{"formula": "rhombohedral ordered In0.2Al0.8Sb", "sg": "R3m", "case": "(11-20) surface, d_slab = 8.9 Å", "xc": "revPBE", "ionization energy [eV]": 4.6}
{"formula": "C16 Zr2Fe", "xc": "PET-OMat-S (machine-learned potential)", "volume [Å³/atom]": 19, "observed": "volume 19.01 Å³/atom (diffraction)"}
{"formula": "rhombohedral ordered Sc0.75Al0.25N", "sg": "R-3m", "xc": "SCAN", "theoretical smallest direct gap [eV]": 1.929}
{"formula": "rhombohedral ordered MgS0.5Se0.5", "sg": "R-3m", "case": "As dopant on a S site (AsS), 1/8 substitution", "xc": "PBEsol", "remark": "doubtful: the moment doesn't fit the electron count, so bands are partly filled on this k-mesh", "net spin moment of the cell [μB]": 0.867, "largest spin moment on one atom [μB]": 0.212}
{"formula": "Ta2O5", "sg": "Pmmn", "case": "N substituting for O (site 3 of 3), 5% N", "xc": "PBE", "remark": "doubtful", "theoretical widest gap near the Fermi level [eV]": 1.119, "observed": "undoped Ta2O5 (phase not stated): band gap 4.2 eV (300 K)"}
{"formula": "Al2CTe", "sg": "R3m", "xc": "PBE", "shear modulus (Hill average) [GPa]": 38.70, "Young's modulus (Hill average) [GPa]": 95.69, "elastic constant C11 [GPa]": 153.5, "elastic constant C12 [GPa]": 31.16, "elastic constant C13 [GPa]": 22.27, "elastic constant C33 [GPa]": 99.48}
{"formula": "trigonal In5GaN6", "sg": "P3m1", "case": "neutral interstitial H atom (H_{i}), 36-atom supercell, referenced to the pure elements", "xc": "BLYP", "remark": "doubtful: it includes the strain energy of another functional's geometry", "defect formation energy [eV]": 0.6}
{"formula": "monoclinic ordered Sn0.5Si0.5SSe", "sg": "Pm", "xc": "PET-OMat-S+D3(BJ) (machine-learned potential)", "lowest optical phonon at the zone centre (negative if imaginary) [cm⁻¹]": 91.70}
{"formula": "β-cesium trichlorochromate(II)", "case": "(010) surface, d_slab = 7.1 Å", "xc": "PBEsol", "remark": "not the ground state", "mean distance to the nearest neighbour [Å]": 2.562, "distance between the film's outermost nuclei [Å]": 6.501, "shortest distance between two atoms [Å]": 2.349}
{"formula": "AlIr", "sg": "R-3m", "xc": "PBE", "volume [Å³/atom]": 14}
{"formula": "Co2HfSi2", "sg": "I4/mmm", "case": "(100) surface, 5.5 Å film", "xc": "PBE", "work function [eV]": 4.3}
{"formula": "rhombohedral Hf4CN3", "sg": "R-3m", "case": "P dopant on a N site (PN) (site 1 of 2), 1/12 substitution", "xc": "r²SCAN", "remark": "doubtful", "substitution energy [eV]": 3.4}
{"formula": "tetragonal anhydrous lithium hydroxide", "sg": "P4/nmm", "case": "sheet, number of layers: 4", "xc": "SevenNet-l3i5+D3(BJ) (machine-learned potential)", "cleavage energy [J/m2]": 0.5}
{"formula": "cubic Heusler Mn3Ge", "xc": "PBEsol", "remark": "doubtful", "density of states within about 0.4 eV of the Fermi level [states/eV per atom]": 0.776, "spin polarisation near the Fermi level [%]": 77.19, "largest spin moment on one atom [μB]": 2.575, "observed": "Mn3Ge (hexagonal, P63/mmc): ordered moment 2 μB (for Mn, neutron diffraction)"}
{"formula": "Cd6Se5Te", "sg": "P1", "case": "neutral Cd vacancy (site 6 of 6), 24-atom cell, from the pure elements", "xc": "PBE", "remark": "doubtful: it includes the strain energy of another functional's geometry", "defect formation energy [eV]": 3.0}
{"formula": "rhombohedral Ti2CN", "sg": "R-3m", "case": "(11-20) surface, d_slab = 6.0 Å", "xc": "r²SCAN", "work function [eV]": 3.5}
{"formula": "trigonal ordered Si0.5Ge0.5", "sg": "P3m1", "case": "(11-20) surface, H-terminated 5.9 Å slab", "xc": "PBE", "distance between the film's outermost nuclei other than H [Å]": 4.011, "shortest distance between two atoms other than H [Å]": 2.357}
{"formula": "rhombohedral TiTa3C3", "sg": "R3m", "case": "P dopant on a C site (PC) (site 1 of 3), 8.33% P-doped", "xc": "LDA", "lattice constant a [Å]": 3.098, "lattice constant c [Å]": 30.14, "mean distance from the doped site to its 6 nearest neighbours [Å]": 2.314, "change in volume per atom [%]": 2.904}
{"formula": "PdAuSn2", "sg": "P-3m1", "case": "(11-20) surface, 6.2 Å film", "xc": "PBEsol", "mean distance to the nearest neighbour [Å]": 2.685, "distance between the film's outermost nuclei [Å]": 4.044, "shortest distance between two atoms [Å]": 2.639}
{"formula": "niccolite (nickel monoarsenide)", "case": "neutral As-on-Ni antisite (AsNi), supercell size: 32 atoms, chemical potential limit: Ni-rich", "xc": "PBEsol", "defect formation energy [eV]": 2.8}
{"formula": "rhombohedral ScGa2AlO6", "sg": "R3", "case": "Ge dopant on an Al site (GeAl), 1/4 substitution", "xc": "LDA", "remark": "doubtful: it includes the strain energy of another functional's geometry", "substitution energy [eV]": 5.6}
{"formula": "K2Te", "sg": "Fm-3m", "case": "neutral Te vacancy, 24-atom cell, K-rich", "xc": "PBE", "defect formation energy [eV]": 0.6}
{"formula": "cobalt metal", "case": "(111) film, approx. thickness 10 Å, Ru instead of the outermost Co", "xc": "PBEsol", "density of states within about 0.2 eV of the Fermi level [states/eV per atom]": 1.398, "spin polarisation near the Fermi level [%]": -25.31, "largest spin moment on one atom [μB]": 1.601}
{"formula": "cubic ZnNiIn4O8", "sg": "F-43m", "xc": "PBEsol", "energy of formation [eV/atom]": -1.4}
{"formula": "pyrite-type rhodium diselenide", "case": "Sb dopant on a Se site (SbSe), 6.25% Sb-doped", "xc": "PBE", "density of states within about 0.4 eV of the Fermi level [states/eV per atom]": 0.626}
{"formula": "N-phase sodium niobium oxide", "case": "(11-20) surface, d_slab = 10.8 Å", "xc": "PBEsol", "remark": "doubtful: it includes the strain energy of another functional's geometry", "surface energy [J/m2]": 1.0}
{"formula": "rhombohedral CaRuN2", "sg": "R3m", "case": "neutral missing N atom (VN) (4-fold site), 28 atoms per supercell", "xc": "PBE", "largest shift of a host atom [Å]": 0.204}
{"formula": "W3MoS8", "sg": "Pmm2", "case": "neutral S-on-W antisite (site 2 of 3), 24-atom cell", "xc": "PBE+D3(BJ)", "theoretical widest gap near the Fermi level [eV]": 0.201, "theoretical gap between filled and empty levels [eV]": 0.144, "observed": "Mo0.25W0.75S2 (alloy, P63/mmc): band gap 2.27 eV (1 layer, 300 K, scanning tunnelling spectroscopy)"}
{"formula": "pilsenite (Bi4Te3)", "sg": "R-3m", "case": "(11-20) surface, 11.1 Å film", "xc": "PBE", "theoretical band gap [eV]": 0.0}
{"formula": "triclinic Sb6Se4Te5", "sg": "P1", "case": "neutral Te-on-Se antisite (TeSe) (site 2 of 4), 30-atom supercell, referenced to the pure elements", "xc": "SevenNet-l3i5+D3(BJ) (machine-learned potential)", "defect formation energy [eV]": 0.3}
{"formula": "rock-salt lutetium mononitride", "case": "(001) surface, d_slab = 7.0 Å", "xc": "PBEsol", "ionization energy [eV]": 3.3}
{"formula": "KScHfSnO6", "sg": "Pm", "xc": "SevenNet-0 (machine-learned potential)", "highest zone-centre vibration of the computed cell [cm⁻¹]": 745.0}